formula	symmetry	case	expt.	theory	result
Sc$_{2}$NaRbS$_{4}$	P$\bar{6}$m2	-	-	DFT-PBEsol	hole effective mass (harmonic mean over directions) 0.554 mₑ
PbSnLi$_{8}$O$_{8}$	Amm2	constrained to the Li$_{8}$SnGeO$_{8}$ lattice	-	mBJ	calculated minimum direct band gap 3.601 eV
2H-niobium diselenide	-	+1% uniaxial strain parallel to [11$\bar{2}$0]	unstrained NbSe2 (P63/mmc): volume = 21.44 Å³/atom (diffraction)	DFT (LDA)	atomic volume 21.1 Å^3/atom
HgBa$_{2}$S$_{3}$	Pnma	-	-	DFT (r2SCAN)	m$_{e}$* 0.33 mₑ
TiCr$_{4}$C$_{5}$	R$\bar{3}$m	-	-	DFT-PBEsol	atomic volume 8.6 Å^3/atom
β-manganese dioxide	-	+1.5% (001) biaxial strain	-	MACE-MPA-0 (machine-learned potential)	strain energy 3.374 meV atom⁻¹; direction-averaged in-plane stress σ$_{ip}$ (positive for tension) 3.550 GPa
Si5C3Ge2	P3m1	-	-	DFT (r2SCAN)	density of states N(E) averaged over approximately E$_{F}$ ± 0.2 eV 0.155 states/eV per atom
Cd$_{2}$BeMgTe$_{4}$	P3m1	-	-	PET-MAD-S 1.6 (machine-learned potential)	bulk modulus B$_{0}$ 40 GPa